DFT results

BaSn2S5 [Pccn], on the r2SCAN+rVV10 structure / HSE06 with spin-orbit coupling / theoretical band-gap energy: 2.5 eV [measured: BaSn2S5 (orthorhombic): band gap 2.35 eV (single crystal, approximate value)]
barium magnesium niobate [P-3m1] / HSE06 hybrid DFT / formation energy per atom: -3.0 eV atom⁻¹
Co2VGa [Fm-3m] / revPBE / formation energy per atom: -0.3 eV atom⁻¹ [measured: formation enthalpy -113.6 kJ/mol (powder, 298 K, high-temperature direct synthesis calorimetry)]
NaYbP2S6 [P-1] / BEEF-vdW / formation energy per atom: -0.8 eV atom⁻¹
hexagonal lanthanum bromide / rVV10 / cell volume per atom: 32 Å³ per atom [measured: volume 30.98 Å³/atom (diffraction)]
Si2ON2 [Cmc21] / revPBE+D3 / cell volume per atom: 12 Å³ per atom [measured: volume 11.82 Å³/atom (diffraction)]
rutile-type iron(II) fluoride / optB88-vdW / C33: 167 GPa / C44: 33.3 GPa / C66: 74.7 GPa [measured: C33 184 GPa (1.5 K)]
neodymium scandate [Pnma] / revPBE+D3 / C33: 274 GPa / C44: 85.1 GPa / C66: 101 GPa
Cs2AgBiCl6 double perovskite [Fm-3m] / PBE0 / cell volume per atom: 32 Å³ per atom [measured: volume 31.43 Å³/atom (293 K, diffraction)]
CsCl-type thallium(I) iodide [Pm-3m] / GGA-PBE (remark: too near zero to be told from an imaginary frequency) / TO phonon wavenumber at the Brillouin zone centre: 12.4 cm-1 [measured: zone-centre TO phonon 52 cm⁻¹ (CsCl type)]
GdPdBi [F-43m] / r2SCAN meta-GGA / cell volume per atom: 25 Å³ per atom
tetragonal Na3PS4 [P-421c] / BEEF-vdW / formation energy per atom: -0.9 eV atom⁻¹
skutterudite PrRu4P12 / vdW-DF2 (remark: 4f moments left out) / total magnetic moment per atom: 0.0 Bohr magnetons per atom
omeiite (OsAs2) [Pnnm] / r2SCAN meta-GGA / formation energy per atom: -0.3 eV atom⁻¹
wurtzite-derived Zn2PN3 / HSE06 hybrid DFT / cell volume per atom: 10 Å³ per atom
W5Si3-type pentavanadium trisilicide / DFT-LDA / total magnetic moment per atom: 0.0 Bohr magnetons per atom